Simulation summary

compound & symmetry & case & method & calculated band gap [eV] & measured \\
\hline
Ti$_{6}$IrCo & I4/mmm, tetragonal & - & PBEsol+DMFT & 0.0 & - \\
Ga$_{2}$AsPO$_{6}$ & R3m, rhombohedral & - & hybrid DFT (HSE06) & 3.4 & - \\
MoIr$_{2}$Co & Ama2, orthorhombic & +3% [100] uniaxial strain & DFT (PBEsol) & 0.0 & - \\
Zr$_{3}$As & I$\bar{4}$, tetragonal & - & DFT (PBEsol) & 0.0 & - \\
ordered MgZr$_{0.5}$Ti$_{0.5}$O$_{3}$ & R3, rhombohedral & - & DFT (r2SCAN) & 3.9 & - \\
elemental sulfur (S) & Cmcm, orthorhombic & - & HSE06+D3 & 2.0 & S (orthorhombic, Fddd): band gap = 2.6 eV \\
Ge4Se3Te & Pm & +1.6% uniaxial strain along [010], other dimensions held & GW (G₀W₀@r2SCAN) & 1.2 & - \\
Cd$_{3}$SSe$_{2}$ & P3m1, trigonal & - & DFT (LDA) & 0.4 & - \\
Ti$_{3}$S$_{4}$SeTe & P3m1, trigonal & at a pressure of 8 GPa & HSE06+D3(BJ) & 0.0 & - \\
ordered Si$_{0.375}$Ge$_{0.625}$O$_{2}$ & P1, triclinic & at a pressure of 3 GPa & hybrid DFT (HSE06) & 6.1 & - \\
ordered NbS$_{0.5}$Se$_{0.5}$Te & P3m1, trigonal & - & N12-SX & 0.0 & - \\
RbPrSe$_{2}$ & R$\bar{3}$m, rhombohedral & at a pressure of 1.5 GPa & mBEEF & 0.0 & - \\
ordered Cs$_{1.5}$Rb$_{0.5}$Se & Fmmm, orthorhombic & - & hybrid DFT (HSE06) & 2.5 & - \\
InGeS3 & P-31m & - & Hartree-Fock & 8.0 & - \\
CsSnF3 & R3c & - & HSE06@PBE & 4.7 & - \\
CaGaSn$_{4}$ & Immm, orthorhombic & - & DFT (PBEsol) & 0.0 & - \\
ordered Hf$_{0.5}$Ti$_{0.5}$NiSi & R3m, rhombohedral & biaxially strained by -0.5% in the (0001) plane & DFT (r2SCAN) & 0.8 & - \\
PdCu$_{2}$Al$_{3}$ & P4/mmm, tetragonal & biaxially strained by +1.6% in the (001) plane & DFT (LDA) & 0.0 & - \\
K$_{4}$Au$_{2}$PBi & Amm2, orthorhombic & +2% [100] uniaxial strain, lateral dimensions fixed & LMBJ & 1.7 & - \\
HfTiP & P$\bar{6}$2m, hexagonal & +1% [11$\bar{2}$0] uniaxial strain & hybrid DFT (HSE06) & 0.0 & - \\
ordered Cd$_{0.125}$Mg$_{0.875}$S$_{0.75}$Se$_{0.25}$ & P3m1, trigonal & - & DFT (LDA) & 2.1 & - \\
ordered Cs$_{0.4}$Na$_{0.2}$Li$_{0.4}$Br & P$\bar{1}$, triclinic & - & hybrid DFT (HSE06) & 5.4 & - \\
VNb$_{2}$Cr$_{2}$N$_{5}$ & Imm2, orthorhombic & - & DFT (PBEsol) & 0.0 & - \\
NaLiZnS$_{2}$ & P3m1, trigonal & - & evGW@r2SCAN & 4.3 & NaLiZnS2 (alloy, P-3m1): band gap = 3.41 eV (UV-Vis transmission) \\